Compound & Symmetry & Case & observed & Functional & Remark & Static k value \\
\hline
CdLuNO & Pmma & - & - & DFT (r2SCAN) & doubtful: two programs disagree under PBEsol & 19 \\
Na2H4O2BrI & Pmm2 & - & - & DFT (r2SCAN) & doubtful: two programs disagree under PBEsol & 5 \\
CdBe$_7$S$_5$Se$_3$ & P3m1 & (0001) in-plane biaxial strain of +1.5% & - & DFT (r2SCAN) & - & 8 \\
BeZn$_4$Se$_5$ & I$\bar{4}$ & - & - & DFT (r2SCAN) & - & 9 \\
scheelite-type YVO$_4$ & - & (100) in-plane biaxial strain of -1% & unstrained YVO4 (I41/amd): static permittivity = 9.9 (polycrystal, microwave dielectric measurement) & DFT-PBEsol & - & 16 \\
BaCaCdSe$_3$ & Cmcm & in the BaCaCdS$_3$ lattice & - & DFT (r2SCAN) & - & 11 \\
ScVO$_4$ & Cmcm & - & - & DFT-PBEsol & - & 14 \\
In3GaAl2P6 & Pmm2 & - & - & DFT-PBEsol & - & 13 \\
CsRbK$_2$OI$_2$ & I4mm & - & - & DFT-PBEsol & - & 7 \\
Pb$_2$O$_3$ & P2$_1$/c & under 16 GPa & Pb2O3 (P21/c) at ambient pressure: static permittivity = 15 (powder, 300 K, dielectric measurement) & DFT-PBEsol & doubtful & 27 \\
KAgMgSeS & P$\bar{1}$ & - & - & DFT-PBEsol & - & 12 \\
CsLuScF$_7$ & Amm2 & - & - & DFT (r2SCAN) & - & 8 \\
AgSnGaF$_6$ & P3 & (0001) in-plane biaxial strain of +3%, no out-of-plane cell relaxation & - & DFT-PBEsol & - & 18 \\
MgHgZn$_3$S$_5$ & R3m & in the CdHgZn$_3$S$_5$ lattice & - & DFT (r2SCAN) & - & 10 \\
antipolar orthorhombic ZrO$_2$ & - & - & ZrO2 (phase not stated): static permittivity = 25 (gate dielectric) & DFT-PBEsol & - & 25 \\
LiTiRhPb & F$\bar{4}$3m & - & - & DFT-PBEsol & - & 36 \\
RaPbSeO$_6$ & P312 & - & - & DFT-PBEsol & - & 13 \\
CsN$_3$ & P4/mmm & - & - & DFT-PBEsol & - & 7 \\
ScGaO$_3$ & Pcca & - & - & r2SCAN+D3(BJ)-ATM & - & 20 \\
Ba$_3$Sc$_4$O$_9$ & R$\bar{3}$ & - & - & DFT (r2SCAN) & - & 26 \\
LiZrPtGa & F$\bar{4}$3m & - & - & DFT-PBEsol & - & 25 \\
Ba$_2$SrCl$_6$ & P$\bar{6}$2m & applied [1$\bar{1}$00]–[0001] shear of +3% & - & DFT (r2SCAN) & - & 10 \\
Mg$_3$Zn$_3$SnO$_8$ & C2/m & - & - & DFT-PBEsol & - & 15 \\
CsKO & R3m & - & - & DFT-PBEsol & doubtful & 9 \\